Task: estimate the DFT (LDA) result for H8N2IBr [No. 99].
Answer: modulus of rigidity (Hill average) 11.62 GPa, E_Hill 28.85 GPa, excess enthalpy over a mechanical mixture of P4/nmm H4NI and P4/nmm H4NBr 4.993 meV atom⁻¹ and ν_VRH 0.241

Task: estimate the MACE-MPA-0 (machine-learned potential) result for Mn5Fe [No. 65].
Answer: modulus of rigidity (Hill average) 69.90 GPa, E_Hill 181.9 GPa, ν_VRH 0.301, isotropic aggregate VP 5.442 km s⁻¹, polycrystalline transverse sound velocity 2.904 km s⁻¹ and elastic Debye temperature θD 433.8 K

Q: What does MACE-MPA-0+D3(BJ) (machine-learned potential) give for CuC2N3 [No. 63]?
A: The modulus of rigidity (Hill average) is 13.35 GPa, the E_Hill is 35.23 GPa and the ν_VRH is 0.320.

Q: What does PET-OMAD-S (machine-learned potential) give for Ti4MoIr5 [No. 123]?
A: The modulus of rigidity (Hill average) is 86.36 GPa, the E_Hill is 231.8 GPa, the C11 is 411.7 GPa, the C12 is 120.5 GPa, the C13 is 195.4 GPa and the C33 is 356.8 GPa.

Q: What does PET-OMat-S (machine-learned potential) give for Nb8Ta3AlMo4 [No. 221]?
A: The modulus of rigidity (Hill average) is 35.82 GPa, the E_Hill is 101.0 GPa, the ω_max(Γ) of the simulation cell is 295.2 cm-1, the excess enthalpy over a mechanical mixture of Fm-3m Nb2AlMo and Fm-3m Nb2TaMo is -22.65 meV atom⁻¹, the ν_VRH is 0.410 and the isotropic aggregate VP is 4.824 km s⁻¹.

Q: What does DFT (PBEsol) give for Y3CuAg2 [No. 123]?
A: The modulus of rigidity (Hill average) is 33.40 GPa, the E_Hill is 87.43 GPa, the C11 is 113.8 GPa, the C12 is 53.42 GPa, the C13 is 60.55 GPa and the C33 is 110.3 GPa.

In the lab, Ni3Ge (Pm-3m) shows a C11 of 263 GPa (single crystal), a C12 of 143 GPa (single crystal) and a C44 of 103 GPa (L12).
Q: What does MACE-MPA-0 (machine-learned potential) give for L12 Ni3Ge [Pm-3m]?
A: The modulus of rigidity (Hill average) is 83.99 GPa, the E_Hill is 219.4 GPa, the C11 is 267.7 GPa, the C12 is 149.2 GPa, the C44 is 106.1 GPa and the ν_VRH is 0.306.

Q: What does DFT (PBEsol) give for Ag2HgGeO2Te2 [No. 5]?
A: The modulus of rigidity (Hill average) is 14.37 GPa, the E_Hill is 40.01 GPa, the ω_max(Γ) of the simulation cell is 674.3 cm-1, the ν_VRH is 0.392, the isotropic aggregate VP is 3.249 km s⁻¹ and the polycrystalline transverse sound velocity is 1.371 km s⁻¹.